Simulation summary

DFT (PBEsol) gives monoclinic zinc tungstate a static dielectric constant κ of 18.4. In experiments on ZnWO4 (P2/c), the static permittivity is 16.6. DFT (PBE) predicts that a 2D form of HfNbSe2Te2 (remark: doubtful: it includes the strain energy of another functional's geometry) has a ΔH_f of -0.81 eV per atom. PET-MAD-S 1.6 (machine-learned potential) predicts that a 2D form of Ti2S3Se has a ΔH_f of -1.45 eV per atom. DFT (PBE) predicts that Cd2Sc2InGaO8 [C2/m] (-1% isotropic strain within the (010) plane) has an effective mass of electrons of 0.26 m_0. PW91 predicts that B2 MnZn [Pm-3m] (+1.6% biaxial strain in the (001) plane) has a N(E) within ~0.4 eV of E_F of 0.619 states/eV per atom and a largest local magnetic moment (spin contribution) of 3.358 μ_B. In the lab, unstrained Mn0.50Zn0.50 (alloy, β1, CsCl type, Pm-3m) shows an ordered moment of 3.4 μB (for Mn, canted, total Mn moment, neutron diffraction). DFT (PBE) gives SnSi4C5 [Imm2] a unit-cell edge length a of 3.184 angstrom, a lattice parameter b of 16.00 angstrom, a lattice constant c of 4.514 angstrom, a density of 4.204 g/cc, a ⟨d_NN⟩ of 1.915 angstrom and a d_min(Sn–first shell) of 2.123 angstrom. DFT (PBEsol) gives face-centered cubic barium metal a N(E) within ~0.2 eV of E_F of 1.668 states/eV per atom, an isotropic shear modulus μ (Hill approximation) of 4.75 GPa, a Young's modulus E in the Hill approximation of 12.04 GPa, a c11 of 10.24 GPa, a c12 of 7.75 GPa and a c44 of 10.60 GPa. When Ba (Im-3m) is measured, the Young's modulus is 12.7 GPa (293 K, low reliability). When Ba (bcc, Im-3m) is measured, the shear modulus is 4.9 GPa. DFT (PBEsol) gives K3SbO3 [I-43m] a ΔH_f of -1.56 eV per atom. DFT (PBEsol) gives YVO3 [Imma] a volume per atom of 11.0 Å³ per atom. Experiment gives YVO3 (Pnma) a volume of 11.14 Å³/atom (diffraction). DFT (PBEsol) predicts that RbLiNb2O6 [R3] (remark: doubtful: it includes the strain energy of another functional's geometry) has a ΔH_f of -2.58 eV per atom. DFT (PBE) gives Fe3Pd4Ni2Si3 [P-3m1] (remark: doubtful: the average over energy may be far from the value at the Fermi level itself, and can even change the other way) a N(E) within ~0.4 eV of E_F of 0.842 states/eV per atom. GFN1-xTB (tight binding) gives GaB7N4P4 [Pmm2] an effective mass of electrons of 0.30 m_0. LDA (VWN) predicts that MoWS4 [P-6m2] (+1% biaxial strain in the (0001) plane) has a theoretical band-gap energy of 0.72 eV. As measured, unstrained MoWS4 (alloy, P63/mmc) has a band gap of 1.4 eV (photoluminescence at ambient conditions). DFT (PBEsol) predicts that Zr2TiPdSi4 [Pm] (-1.2% biaxial strain in the (010) plane) has a N(E) within ~0.2 eV of E_F of 0.598 states/eV per atom, an elastic strain energy of 3.330 meV atom⁻¹ and a direction-averaged in-plane stress σ_ip (positive for tension) of -2.666 GPa. MEAM (force field) gives Fe3CoNi [Fmm2] a bulk elastic modulus of 189 GPa. PET-OMat-S (machine-learned potential) predicts that Sc2Al2Sn [P4/mbm] has a volume per atom of 20.8 Å³ per atom.